Computed values

Within r2SCAN+U, Ba2AlV2F11 (P32) is found to have a maximum atomic magnetic moment μ_max of 2.22 Bohr magnetons, a net magnetization of 0.00 T and an energy by which FM order is favored over the best competing order of -19 meV per magnetic atom.

Within r2SCAN+U, Ca6AlCr3Si6O24 (C2/c) is found to have a maximum atomic magnetic moment μ_max of 2.45 Bohr magnetons, a net magnetization of 0.08 T and an energy by which FM order is favored over the best competing order of -1 meV per magnetic atom.

iron tetrapolyvanadate (P21/c) was studied in r2SCAN+U, where its maximum atomic magnetic moment μ_max equals 4.00 Bohr magnetons, its net magnetization equals 0.00 T and its energy by which FM order is favored over the best competing order equals -6 meV per magnetic atom.

Within r²SCAN, CrMnP2 (Pmc21) is found to have a maximum atomic magnetic moment μ_max of 3.00 Bohr magnetons, a net magnetization of 0.00 T, an unsigned degree of spin polarisation at EF of 0.00 % and an energy by which FM order is favored over the best competing order of -19 meV per magnetic atom.

When MnGa4 (Im-3m) is measured, the ordered moment is 0.8 μB (cubic PtHg4 type, for Mn, 1.5 K, neutron powder diffraction). MnGa4 (Im-3m) was studied in r²SCAN, where its maximum atomic magnetic moment μ_max equals 1.93 Bohr magnetons, its net magnetization equals 0.00 T, its unsigned degree of spin polarisation at EF equals 0.00 % and its energy by which FM order is favored over the best competing order equals -148 meV per magnetic atom.

Within r2SCAN+rVV10, TiV6Mo5 (Cmmm) (remark: the magnetic order is undecided) is found to have a maximum atomic magnetic moment μ_max of 0.37 Bohr magnetons, a net magnetization of 0.10 T, an unsigned degree of spin polarisation at EF of 11 % and an energy by which FM order is favored over the best competing order of 3 meV per magnetic atom.

Within r²SCAN, Ac4Ir6O19 (I23) is found to have a maximum atomic magnetic moment μ_max of 0.60 Bohr magnetons, a net magnetization of 0.00 T and an energy by which FM order is favored over the best competing order of -5 meV per magnetic atom.

Within r2SCAN+rVV10, Ba4Mg (C2/m) (remark: the magnetic order is undecided) is found to have a maximum atomic magnetic moment μ_max of 0.15 Bohr magnetons, a net magnetization of 0.02 T and an unsigned degree of spin polarisation at EF of 16 %.

Within r²SCAN, ScTi4Se8 (C2) is found to have a maximum atomic magnetic moment μ_max of 0.78 Bohr magnetons, a net magnetization of 0.00 T, an unsigned degree of spin polarisation at EF of 0.00 % and an energy by which FM order is favored over the best competing order of -17 meV per magnetic atom.

Within r²SCAN, Co7Ni (Fm-3m) is found to have a maximum atomic magnetic moment μ_max of 1.99 Bohr magnetons, a net magnetization of 1.86 T, an unsigned degree of spin polarisation at EF of 68 % and an energy by which FM order is favored over the best competing order of 117 meV per magnetic atom.

LiGdS2 (R-3m) was studied in r²SCAN, where its maximum atomic magnetic moment μ_max equals 6.96 Bohr magnetons, its net magnetization equals 0.00 T and its energy by which FM order is favored over the best competing order equals -2 meV per magnetic atom.

Within r²SCAN, MnFe6Si (Cmmm) is found to have a maximum atomic magnetic moment μ_max of 3.74 Bohr magnetons, a net magnetization of 1.24 T, an unsigned degree of spin polarisation at EF of 40 % and an energy by which FM order is favored over the best competing order of -19 meV per magnetic atom.